{"formula": "wurtzite gallium(III) arsenide", "xc": "PBEsol+D3", "remark": "without LO-TO splitting", "highest-frequency Γ mode without LO–TO splitting [cm⁻¹]": 273, "measured": "GaAs (P63mc): highest zone-centre phonon = 267 cm⁻¹ (nanostructure, Raman scattering at room temperature)"}
{"formula": "tetragonal K2SnCl6", "sg": "P4/mnc", "case": "+2.4% biaxial strain in the (001) plane", "xc": "DFT-PBE", "strain perpendicular to the (001) plane [%]": -2.075}
{"formula": "hafnium titanate", "sg": "I-4m2", "case": "P = 20 GPa", "xc": "PBE0", "calculated E_gap [eV]": 4.54, "measured": "HfTiO4 (orthorhombic, Pbcn): optical gap = 3.42 eV (nanostructure, nanocrystalline sputtered film, allowed indirect transition, optical transmission)"}
{"formula": "GaAlN2", "sg": "Cm", "case": "Cm configuration, 44% heteroatomic pairs", "xc": "PET-OMAD-S+D3(BJ) (machine-learned potential)", "atomic volume [A^3/atom]": 10.7}
{"formula": "WMoN2", "sg": "P3m1", "case": "+3% (0001) biaxial strain", "xc": "DFT-r2SCAN", "DOS within ~0.4 eV of E_F [states/eV per atom]": 0.384, "⟨σ_∥⟩ (tension positive) [GPa]": 19.57}
{"formula": "rock-salt LaO", "sg": "Fm-3m", "xc": "DFT-PBE", "atomic volume [A^3/atom]": 17.2}
{"formula": "In2SeS", "sg": "Pmn21", "xc": "DFT-r2SCAN", "formation energy [eV atom⁻¹]": -0.67}
{"formula": "Sn2GeSi3N8", "sg": "Pm", "case": "-3% biaxial strain in the (010) plane, other dimensions held", "xc": "DFT-PBE", "⟨σ_∥⟩ (tension positive) [GPa]": -10.93}
{"formula": "hexagonal diamond elemental silicon", "xc": "rev-vdW-DF2", "lowest optical-branch frequency at the BZ center (negative for an imaginary mode) [cm⁻¹]": 97.41}
{"formula": "In2BAlN4", "sg": "I-4", "case": "+2% biaxial strain in the (001) plane", "xc": "DFT-PBEsol", "strain perpendicular to the (001) plane [%]": -2.591}
{"formula": "InGaAl2N4", "sg": "Pm", "xc": "optB88-vdW", "calculated E_gap [eV]": 1.66}
{"formula": "CsAgO", "sg": "I4/mmm", "case": "initial structure: I-4m2", "xc": "MACE-MPA-0 (machine-learned potential)", "atomic volume [A^3/atom]": 28.2, "measured": "volume = 26.96 Å³/atom (diffraction)"}
{"formula": "LaScO3", "sg": "P-3m1", "xc": "PET-OMat-S (machine-learned potential)", "lowest optical-branch frequency at the BZ center (negative for an imaginary mode) [cm⁻¹]": 67.46}
{"formula": "wurtzite magnesium telluride", "sg": "P63mc", "case": "-1.5% (0001) biaxial strain", "xc": "optB88-vdW", "atomic volume [A^3/atom]": 33.9, "measured": "unstrained MgTe (P63mc): volume = 33.00 Å³/atom (diffraction)"}
{"formula": "CdZnSSe", "sg": "P3m1", "case": "-1% (0001) biaxial strain", "xc": "HSE06@PBE", "calculated E_gap [eV]": 1.34, "measured": "Cd0.5Zn0.5S0.5Se0.5 (wurtzite, P63mc): band gap = 2.45 eV (film, 300 K, optical transmission)"}
{"formula": "Mo2IrCo", "sg": "P3m1", "xc": "MACE-MPA-0 (machine-learned potential)", "lowest optical-branch frequency at the BZ center (negative for an imaginary mode) [cm⁻¹]": 41.86}